First-principles data

K3AsO3S (space group R3c)
functional: r2SCAN
volume: 21.5 Å³ per atom

cubic Na2Te (space group Fm-3m, No. 225)
functional: r2SCAN
volume: 32.1 Å³ per atom
lab value: volume = 32.60 Å³/atom (diffraction)

hexagonal CaHgIn (space group P6_3/mmc, No. 194)
functional: r2SCAN
volume: 25.7 Å³ per atom

kalsilite (KAlSiO4) (space group P6_3, No. 173)
functional: PBE
volume: 15.0 Å³ per atom
lab value: volume = 14.35 Å³/atom (diffraction)

orthorhombic Cs2P2S6 (space group Immm, No. 71)
functional: HSEsol
volume: 30.4 Å³ per atom

orthorhombic K2PdO2 (space group Immm, No. 71)
functional: PBE
volume: 16.9 Å³ per atom

trigonal LiCuMgS2 (space group P3m1, No. 156)
functional: r2SCANh
volume: 15.5 Å³ per atom

hexagonal Mg3BrCl5 (space group P6_3cm, No. 185)
functional: r2SCAN+rVV10
volume: 23.0 Å³ per atom

orthorhombic AgInS2 (space group Pna2_1, No. 33)
functional: HSEsol
volume: 23.9 Å³ per atom
lab value: volume = 24.22 Å³/atom (diffraction)

monoclinic Cr3V2O10 (space group C2/m, No. 12)
functional: r2SCAN+U
volume: 9.7 Å³ per atom

orthorhombic BaSi2 (space group Pnma, No. 62)
functional: LAK
volume: 29.2 Å³ per atom
lab value: BaSi2 (P-3m1): volume = 25.20 Å³/atom (diffraction)

AlNbO4 (space group P-421m)
functional: r2SCAN
volume: 10.3 Å³ per atom

MoAl3 (space group Immm)
functional: r2SCAN
volume: 15.0 Å³ per atom
lab value: MoAl3 (Cm): volume = 15.11 Å³/atom (diffraction)

tetragonal V2Mn4AlAs (space group P4/mmm, No. 123)
functional: r2SCAN
volume: 14.1 Å³ per atom

K2PdAs2 (space group Cmcm)
functional: r2SCAN
volume: 29.4 Å³ per atom

monoclinic MnZnSb (space group P2_1/m, No. 11)
functional: r2SCAN
volume: 18.9 Å³ per atom